K2Na2Nd4Nb2O13 (C2/c): calculated and measured properties

### Volume
| source | value | notes |
|---|---|---|
| DFT-r2SCAN | 15.41 Å³/atom | calculated |
| lab | 15.31 Å³/atom | 294 K, diffraction |